{"formula": "BiIn₄", "sg": "C2/m", "case": "(010) surface, film thickness 7.0 Å", "xc": "DFT (PBEsol)", "N(E) within ~0.2 eV of E_F [states/eV per atom]": 0.466}
{"formula": "Ag7AuGe2Sb", "sg": "Cm", "xc": "DFT (PBEsol)", "bulk modulus [GPa]": 106}
{"formula": "AlNaCs₂F₆", "sg": "Fm3̄m", "case": "neutral vacancy on the aluminum sublattice (V_Al), supercell of 40 atoms", "xc": "mTASK", "calculated largest energy gap near the Fermi level [eV]": 11.58, "calculated E_LUMO − E_HOMO [eV]": 0.000}
{"formula": "YNi5B2", "sg": "Immm", "case": "Zr substituting for Y, 1 in 4", "xc": "DFT (r2SCAN)", "N(E) within ~0.4 eV of E_F [states/eV per atom]": 0.510}
{"formula": "Zn₃Cu₃Au₂", "sg": "Pmmm", "case": "substitutional cadmium on the copper site (Cd_Cu) (next to 4 Au, 4 Cu and 4 Zn), 1 out of 12", "xc": "r2SCAN+rVV10", "remark": "doubtful", "N(E) within ~0.4 eV of E_F [states/eV per atom]": 0.250}
{"formula": "CaO₃", "case": "(010)-oriented slab, thickness ≈ 9 Å, S substituted for the outermost O", "xc": "DFT (PBEsol)", "calculated E_g (direct) [eV]": 2.135}
{"formula": "NiSrGe₂", "sg": "Cmcm", "case": "(001) surface, film thickness 8.3 Å", "xc": "DFT (r2SCAN)", "surface energy per unit area [J/m2]": 0.97}
{"formula": "Ni₆Pd", "sg": "I4/mmm", "case": "substitutional gold on the palladium site (Au_Pd), 1 out of 5", "xc": "rMS-RPBEl", "remark": "doubtful: it includes the strain energy of another functional's geometry", "substitution energy [eV]": 0.22}
{"formula": "CoIr₂Zr", "sg": "C2/m", "xc": "PET-OMat-S (machine-learned potential)", "bulk modulus [GPa]": 235}
{"formula": "SrLiAs", "sg": "Pnma", "xc": "DFT (PBEsol)", "unit-cell parameter a [Å]": 7.552, "b-axis lattice constant [Å]": 4.486, "cell length c [Å]": 7.999, "crystal density [g/cc]": 4.154, "mean nearest-neighbor separation [Å]": 2.817, "mean As–neighbor distance (9 nearest neighbors) [Å]": 2.999, "measured": "a = 7.646, b = 4.516, c = 8.04 Å (X-ray diffraction, on the paper's own axes)"}
{"formula": "Rb2InGaAs2O", "sg": "Cm", "xc": "MACE-MPA-0+D3(BJ) (machine-learned potential)", "aggregate shear-wave velocity V_S [km/s]": 1.887, "θ_D from the mean sound velocity [K]": 213.3}
{"formula": "Au₂Ho", "sg": "I4/mmm", "case": "(100) surface, film thickness 3.7 Å", "xc": "PET-OMat-S (machine-learned potential)", "surface energy per unit area [J/m2]": 1.18}
{"formula": "Ga₂In₅P₇", "sg": "R3m", "case": "substitutional germanium on the gallium site (Ge_Ga) (site 2 of 2), 1 out of 6", "xc": "DFT (r2SCAN)", "remark": "doubtful: the moment doesn't fit the electron count, so bands are partly filled on this k-mesh", "net μ_spin per cell [Bohr magnetons]": 0.750, "largest on-site spin moment [Bohr magnetons]": 0.101}
{"formula": "GaCsH₂", "sg": "P2₁/m", "xc": "DFT (r2SCAN)", "remark": "doubtful", "mean nearest-neighbor separation [Å]": 1.976, "mean Ga–neighbor distance (2 nearest neighbors) [Å]": 1.647}
{"formula": "K2NaNbSe4", "sg": "I-42m", "xc": "HISS", "calculated E_g (direct) [eV]": 2.711}
{"formula": "Ru4Ir4Ni", "sg": "I4/mmm", "case": "(100) surface, 8.0 Å film", "xc": "hybrid DFT (HSE06)", "work function Φ [eV]": 4.49}
{"formula": "half-Heusler MgCuSb", "sg": "F-43m", "case": "(110) surface, 8.7 Å film", "xc": "DFT (PBEsol)", "work function Φ [eV]": 3.90}
{"formula": "La2Pt4Zn3Al", "sg": "P-4m2", "case": "neutral Zn-on-La antisite, 30-atom cell", "xc": "DFT (PBEsol)", "N(E) within ~0.4 eV of E_F [states/eV per atom]": 0.494}
{"formula": "Mn₂ZrB₂", "sg": "I4/mmm", "case": "neutral native boron interstitial (Bᵢ), 25 atoms per supercell, pure elements as reference", "xc": "hybrid DFT (HSE06)", "remark": "doubtful: it includes the strain energy of another functional's geometry", "ΔE_f [eV]": 2.12}
{"formula": "Ti₂HfGe₂", "sg": "P4/mbm", "case": "neutral interstitial carbon atom (Cᵢ), 30 atoms per supercell, pure elements as reference", "xc": "vdW-DF2", "remark": "doubtful: it includes the strain energy of another functional's geometry", "ΔE_f [eV]": 0.12}
{"formula": "RhAsP", "sg": "P21", "case": "(100) surface, 16.2 Å film", "xc": "DFT (r2SCAN)", "mean nearest-neighbor separation [Å]": 2.314, "film thickness measured between the outermost atomic centers [Å]": 14.54, "shortest nearest-neighbor distance [Å]": 2.239}
{"formula": "La₆NO₅", "sg": "C2/m", "xc": "DFT (r2SCAN)", "N(E) within ~0.4 eV of E_F [states/eV per atom]": 0.419}
{"formula": "Ir₂Ti₂Y", "sg": "I4/mmm", "case": "(100) surface, film thickness 6.3 Å", "xc": "hybrid DFT (HSE06)", "N(E) within ~0.2 eV of E_F [states/eV per atom]": 0.739}
{"formula": "Ni₇Ge₂Si", "sg": "I4/mmm", "xc": "DFT (PBEsol)", "bulk modulus [GPa]": 190}